DFT results

Crystal	Space group	measured	Theory	Volume [Å^3/atom]
3C-AlN	-	AlN (P63mc): volume = 10.43 Å³/atom (diffraction)	PET-OMat-S (machine-learned potential)	10.7
Bi8PdRh3	C2/m	-	GGA-PBEsol	23.6
SrY2O4	Pnma	volume = 14.58 Å³/atom (diffraction)	GGA-PBEsol	14.3
SiSn	Amm2	-	r²SCAN	27.2